Simulation summary

crystal	space group	case	theory	remark	volume [Å³/atom]	measured
Rb2TlInTe2	Pm	-	r2SCAN meta-GGA	-	42.3	-
Ga5P4Sb	#8	-	HSE06 hybrid DFT	-	21.9	-
Ti3Sn2S5Se5	#156	4 GPa	rVV10	-	20.9	-
Ba2Sr2SSe3	#47	-	r2SCAN meta-GGA	-	33.1	-
BeTe	F-43m	-	MACE-MPA-0+D3(BJ) (machine-learned potential)	-	22.3	-
Ca2HfTaSb4	P2/m	-	MACE-MPA-0 (machine-learned potential)	-	27.0	-
GeSnS2	#12	-	r2SCAN meta-GGA	-	22.5	-
CdHg3SeTe3	#38	-	DFT-LDA	-	32.3	-
ZnAl2SnN4	I-4	-	MACE-MPA-0+D3(BJ) (machine-learned potential)	-	11.9	-
FeCN2 (iron carbodiimide)	#166	-	r2SCAN meta-GGA	-	10.2	FeCN2 (P63/mmc): volume 10.87 Å³/atom (293 K, diffraction)
SrVO2	#166	-	CHGNet 0.3.0 (machine-learned potential)	not the ground state	13.6	-
VAu	#129	-	r2SCAN meta-GGA	-	15.5	-
GeSbS3	#148	-	SevenNet-l3i5+D3(BJ) (machine-learned potential)	-	22.8	-
Se	Cmcm	-	PET-OMat-S+D3(BJ) (machine-learned potential)	-	27.6	Se (P21/c): volume 28.47 Å³/atom (173 K, diffraction)
HfRhAu2	P4/mmm	-	optB88-vdW	-	17.3	-
CaCo2SiSb	#107	(001)-plane biaxial strain: +2.4%	r2SCAN meta-GGA	-	17.4	-
CsRbPb2I6	#31	-	PET-OMat-S+D3(BJ) (machine-learned potential)	-	43.4	-
Cs2AgRhCl6	#164	-	r2SCAN meta-GGA	-	29.5	-
TiSiC2	P-4m2	-2% uniaxial strain along [001]	r2SCAN meta-GGA	-	11.6	-
BaPt2In	#166	-	DFT (PBEsol)	-	25.2	-
In2Ga4PSb5	P3m1	-	r2SCAN meta-GGA	-	29.3	-
TbRu2B2	#139	uniaxially strained by -1.5% along [110]	PET-OMat-S (machine-learned potential)	-	14.7	-
CaZn4Se5	#119	-	PET-MAD-S 1.6 (machine-learned potential)	-	24.9	-
Mo3S5Te	#8	-	r²SCAN+D3(BJ)	-	19.2	-
AlBiSbInO6	#146	2 GPa	DFT (PBEsol)	-	12.5	-
WRuSi2	#187	-	DFT-LDA	-	14.0	-
B2 TiRu	Pm-3m	-	r2SCAN meta-GGA	-	14.5	volume 14.47 Å³/atom (diffraction)
RbPt2Se3	#166	-	DFT (PBEsol)	-	26.6	-
TiTe2	Fd-3m	-	DFT (PBEsol)	-	26.2	TiTe2 (P-3m1): volume 26.76 Å³/atom (diffraction)
La2Zn4AlGa3	#21	-	PET-OMat-S (machine-learned potential)	-	20.1	-
Ti2MnTl	#123	-	r2SCAN meta-GGA	-	16.4	-
NaK2Br3	#139	-	r2SCAN meta-GGA	-	33.1	-